Simulation summary

Q: What does r2SCAN give for hcp Ru (P63/mmc)?
A: The density of states within about 0.2 eV of the Fermi energy is 0.786 states/eV per atom, the average v_F is 6.683 10⁵ m/s, the Voigt–Reuss–Hill shear modulus is 212.4 GPa, the polycrystalline Young's modulus (Hill) is 527.5 GPa, the c11 is 614.1 GPa and the c12 is 194.0 GPa.
Experiment gives it a shear modulus of 172.6 GPa, a Young's modulus of 414 GPa (static), a C11 of 576.3 GPa and a C12 of 187.8 GPa (hcp, single crystal, 298 K, adiabatic).

Task: estimate the PBEsol result for PtPdGeSi (P2₁/m).
Answer: density of states within about 0.2 eV of the Fermi energy 0.263 states/eV per atom

Q: What does optB86b-vdW give for Fe2Ni (Cmme)?
A: The density of states within about 0.2 eV of the Fermi energy is 1.088 states/eV per atom, the spin polarization around the Fermi energy is -0.05 % and the largest local spin magnetic moment μ_spin is 2.392 μB.

Q: What does revPBE give for AuSbO₂ (R-3m)?
A: The density of states within about 0.2 eV of the Fermi energy is 0.575 states/eV per atom and the average v_F is 3.529 10⁵ m/s.

Task: estimate the PBEsol result for ZrMoN₂ (R-3m).
Answer: density of states within about 0.2 eV of the Fermi energy 0.517 states/eV per atom and average v_F 4.951 10⁵ m/s

Q: What does LDA give for Ba2TiVS6 (P-3m1) (-1.5% biaxial strain in the (11-20) plane) (remark: doubtful: the k-mesh, or the interpolation on it, may be too coarse)?
A: The density of states within about 0.2 eV of the Fermi energy is 0.322 states/eV per atom.

Q: What does PBE give for Co4HfZrSi4 (C2/m) (+3.6% shear strain between [001] and [010])?
A: The density of states within about 0.2 eV of the Fermi energy is 0.544 states/eV per atom, the strain energy is 7.220 meV per atom and the shearing stress is 4.772 GPa.

Task: estimate the PBE result for umangite (Cu₃Se₂) (+1.5% biaxial strain parallel to (001)).
Answer: density of states within about 0.2 eV of the Fermi energy 0.839 states/eV per atom

Task: estimate the PW91 result for Ru₃Ir₂Co (P-3m1) (-0.75% [0001] uniaxial strain).
Answer: density of states within about 0.2 eV of the Fermi energy 1.061 states/eV per atom, spin polarization around the Fermi energy -8.57 % and largest local spin magnetic moment μ_spin 1.291 μB

Q: What does optB88-vdW give for a 2D sheet of TiSeTe?
A: The density of states within about 0.2 eV of the Fermi energy is 0.396 states/eV per atom.

Q: What does PBEsol give for Ni₂CuSn (Ama2)?
A: The density of states within about 0.2 eV of the Fermi energy is 0.581 states/eV per atom.

Task: estimate the PBEsol result for Rh₂Au₂CTe (P4mm) (remark: doubtful).
Answer: density of states within about 0.2 eV of the Fermi energy 0.450 states/eV per atom

Task: estimate the PBEsol result for Pb₂HfTaO₆ (P4/mmm) (+1% biaxial strain parallel to (001)).
Answer: density of states within about 0.2 eV of the Fermi energy 0.330 states/eV per atom, strain energy 3.068 meV per atom and average in-plane stress (tensile positive) 3.861 GPa

Q: What does PBE give for δ′-NbN (P63/mmc)?
A: The density of states within about 0.2 eV of the Fermi energy is 0.205 states/eV per atom and the average v_F is 4.462 10⁵ m/s.

Task: estimate the PBE result for CsCl-type cobalt monosilicide.
Answer: density of states within about 0.2 eV of the Fermi energy 0.814 states/eV per atom, spin polarization around the Fermi energy -57.54 % and largest local spin magnetic moment μ_spin 0.619 μB

Task: estimate the BLYP result for AgIn₂Sn₂ (Fmm2) (under 4 GPa pressure).
Answer: density of states within about 0.2 eV of the Fermi energy 0.444 states/eV per atom

Q: What does RPBE give for NbTi₃Ge₄ (Pmmm)?
A: The density of states within about 0.2 eV of the Fermi energy is 0.579 states/eV per atom.

Q: What does PBE+D3(BJ) give for TiMoS₄ (P-6m2) (shear strain of +1.5% between the [11-20] and [1-100] directions) (remark: doubtful)?
A: The density of states within about 0.2 eV of the Fermi energy is 0.194 states/eV per atom.

Q: What does PBE give for CSi₄ (C2/m)?
A: The density of states within about 0.2 eV of the Fermi energy is 0.098 states/eV per atom.

Task: estimate the r2SCAN result for ZrTiSi₂ (Pmm2) (under 5 GPa pressure).
Answer: density of states within about 0.2 eV of the Fermi energy 0.455 states/eV per atom and average v_F 5.053 10⁵ m/s

Q: What does LDA (VWN) give for TaCo2Ag (P4/mmm) (remark: doubtful)?
A: The density of states within about 0.2 eV of the Fermi energy is 0.163 states/eV per atom.

Q: What does RPBE give for Na₆ZnGa₂ (C2/m) (fixed Na₆ZnSn₂ cell)?
A: The density of states within about 0.2 eV of the Fermi energy is 0.540 states/eV per atom.

Q: What does rev-vdW-DF2 give for WSbBr (P-6m2) (fixed WAsBr cell)?
A: The density of states within about 0.2 eV of the Fermi energy is 0.713 states/eV per atom.

Q: What does LDA give for Ni₃Ag₃Sn₂ (P-4m2) (-3% biaxial strain parallel to (110))?
A: The density of states within about 0.2 eV of the Fermi energy is 0.496 states/eV per atom, the strain energy is 5.263 meV per atom and the average in-plane stress (tensile positive) is -1.589 GPa.

Task: estimate the vdW-DF-cx result for a 2D sheet of Cu₂Sb₂Se₅ (biaxial in-plane strain ε = -2%).
Answer: density of states within about 0.2 eV of the Fermi energy 0.601 states/eV per atom

Q: What does PBEsol give for W₂Pt (Fm-3m) (fixed W₂Ni cell)?
A: The density of states within about 0.2 eV of the Fermi energy is 0.856 states/eV per atom and the average v_F is 5.792 10⁵ m/s.

Task: estimate the PBEsol result for AlB2-type HfB2 (P6/mmm) (+0.8% biaxial strain in the (0001) plane).
Answer: density of states within about 0.2 eV of the Fermi energy 0.103 states/eV per atom, strain energy 2.341 meV per atom and average in-plane stress (tensile positive) 4.772 GPa

Task: estimate the r2SCAN+rVV10 result for TaNbS₂Te₂ (P-6m2) (+3% biaxial strain parallel to (0001)).
Answer: density of states within about 0.2 eV of the Fermi energy 0.826 states/eV per atom

Task: estimate the r2SCAN+D3(BJ) result for WReS₂Se₂ (P-6m2) (+0.75% biaxial strain parallel to (0001)).
Answer: density of states within about 0.2 eV of the Fermi energy 0.500 states/eV per atom, strain energy 1.254 meV per atom and average in-plane stress (tensile positive) 1.219 GPa

Q: What does PBEsol give for WNiAl₂ (Fm-3m) (fixed NbNiAl₂ cell)?
A: The density of states within about 0.2 eV of the Fermi energy is 0.878 states/eV per atom, the average v_F is 3.460 10⁵ m/s and the largest local spin magnetic moment μ_spin is 0.000 μB.

Q: What does r2SCAN give for β-molybdenum digermanide (I4/mmm) (+0.5% biaxial strain parallel to (001))?
A: The density of states within about 0.2 eV of the Fermi energy is 0.147 states/eV per atom, the strain energy is 0.825 meV per atom and the average in-plane stress (tensile positive) is 1.977 GPa.

Q: What does r2SCAN give for Zr₄WC₅ (R-3m)?
A: The density of states within about 0.2 eV of the Fermi energy is 0.210 states/eV per atom.